Computed values

Within r²SCAN, monoclinic Ta₂Mg₂O₇ in C2/m, no. 12 is found to have an onset of strong absorption (10 per μm) of 5.069 eV, a reflectance at 589 nm of 10.20 %, a refractive index at 589 nm of 1.938, an extinction coefficient at 589 nm of 0.000, a refractive index at 193 nm of 2.247 and an extinction coefficient at 193 nm of 0.542. Within HSE06, tetragonal AlW₃ in P4/mmm, no. 123 (remark: doubtful) is found to have a mean Fermi velocity of 5.529 10⁵ m/s. Within PBEsol, Nb2CoIrNi8 in P-4m2 (-0.8% uniaxial strain along [100]) is found to have a theoretical band gap of 0.00 eV. Within r²SCAN, tetragonal W₂PbSrO₈ in I4̄, no. 82 is found to have a hole mass (harmonic mean over directions) of 2.227 m_e. Within r²SCAN, URhAl in P-62m (+2.25% uniaxial strain along [0001]) is found to have a volume of 18.8 Å³ per atom. Experiment gives unstrained URhAl (P-62m) a volume of 18.79 Å³/atom (diffraction). greenockite (cadmium sulfide) ((101̄0) in-plane biaxial strain of -1%) was studied in rSCAN, where its mean electron mass equals 0.15 electron masses. In experiments on unstrained CdS (P63mc), the electron mass is 0.21 m_e (average weighted mass). Within r²SCAN, Cd2Zn3Te5 in I-4m2 is found to have a volume of 31.1 Å³ per atom. tetragonal cadmium metaborate in I4/m, no. 87 (same cell size and shape as MgB₂O₄) was studied in PBEsol+D3(BJ), where its mean electron mass equals 0.57 electron masses. tetragonal CuBaSeF in P4/nmm, no. 129 was studied in HSE06 (remark: doubtful: two programs disagree under PBEsol), where its density equals 6.085 g/cm³ and its lattice constant c equals 9.139 Å. Experimentally, it has a = 4.239, c = 9.122 Å. Within rev-vdW-DF2, orthorhombic tin monoxide in Pmn2₁, no. 31 ((100) in-plane biaxial strain of -1%) is found to have a mean electron mass of 0.33 electron masses. cubic NiUBa₂O₆ in Fm3̄m, no. 225 was studied in r²SCAN, where its volume equals 14.5 Å³ per atom. tetragonal ZnMg₂O₃ in I4/mmm, no. 139 ((100) in-plane biaxial strain of +0.5%) was studied in PBEsol, where its mean electron mass equals 0.28 electron masses.